Simulation summary

* ordered NiGe0.5Si0.5 in P2_1: PET-OMat-S (machine-learned potential) (remark: without LO-TO splitting) highest-frequency Γ mode without LO–TO splitting 357 cm⁻¹
* wurtzite indium nitride: GFN1-xTB (tight binding) (remark: without LO-TO splitting) highest-frequency Γ mode without LO–TO splitting 432 cm⁻¹ [measured: InN (F-43m): highest zone-centre phonon 457 cm⁻¹ (film, Raman scattering)]
* InGaScAs3 in I4mm: MACE-MPA-0 (machine-learned potential) (remark: without LO-TO splitting) highest-frequency Γ mode without LO–TO splitting 239 cm⁻¹
* LiAg2Ga in Fm-3m: DFT (PBE) (remark: without LO-TO splitting) highest-frequency Γ mode without LO–TO splitting 319 cm⁻¹
* ordered GaP0.625As0.375 in Pm: PET-OMat-S (machine-learned potential) (remark: without LO-TO splitting) highest-frequency Γ mode without LO–TO splitting 352 cm⁻¹
* rock-salt LiCl in Fm-3m, +2% uniaxial strain along [111]: DFT (PBE) (remark: without LO-TO splitting) highest-frequency Γ mode without LO–TO splitting 170 cm⁻¹ [measured: LiCl (Fm-3m): highest zone-centre phonon 201 cm⁻¹ (film, far-infrared transmission)]
* Ca3CTe in Pm-3m, -1.5% uniaxial strain along [001]: PET-MAD-S 1.6 (machine-learned potential) (remark: without LO-TO splitting) highest-frequency Γ mode without LO–TO splitting 400 cm⁻¹
* BaHg in Pm-3m: MACE-MPA-0 (machine-learned potential) (remark: without LO-TO splitting) highest-frequency Γ mode without LO–TO splitting 62 cm⁻¹